When AlInN3Sc (space group #164) (P-3m1 chemical order, 17% hetero-pairs) is calculated with GGA-PBEsol, the volume per atom is 10.7 Å³ per atom.
When B12C2Ga (space group #166) is calculated with PET-OMAD-S (machine-learned potential), the volume per atom is 7.8 Å³ per atom.
We ran PET-OMat-S (machine-learned potential) on Au2LiZr (space group #225) (pressure: 2 GPa) and found that its volume per atom is 17.8 Å³ per atom.
We ran r²SCAN on MgGe2O5 (space group P-1) and found that its volume per atom is 10.1 Å³ per atom.
When B2NP (space group #187) (pressure: 2 GPa) is calculated with PBE+D3(BJ), the volume per atom is 12.3 Å³ per atom.
We ran GGA-PBEsol on MgO6Zn5 (space group #156) and found that its volume per atom is 11.9 Å³ per atom.
When hcp Au is calculated with GGA-PBE (remark: doubtful), the volume per atom is 18.2 Å³ per atom. In the lab, it shows a volume of 17.77 Å³/atom (diffraction).
We ran GGA-PBE on Co3O4 (space group Fd-3m) (-3% biaxial strain in the (001) plane) and found that its volume per atom is 9.2 Å³ per atom. As measured, unstrained Co3O4 (Fd-3m) has a volume of 9.43 Å³/atom (301 K, diffraction).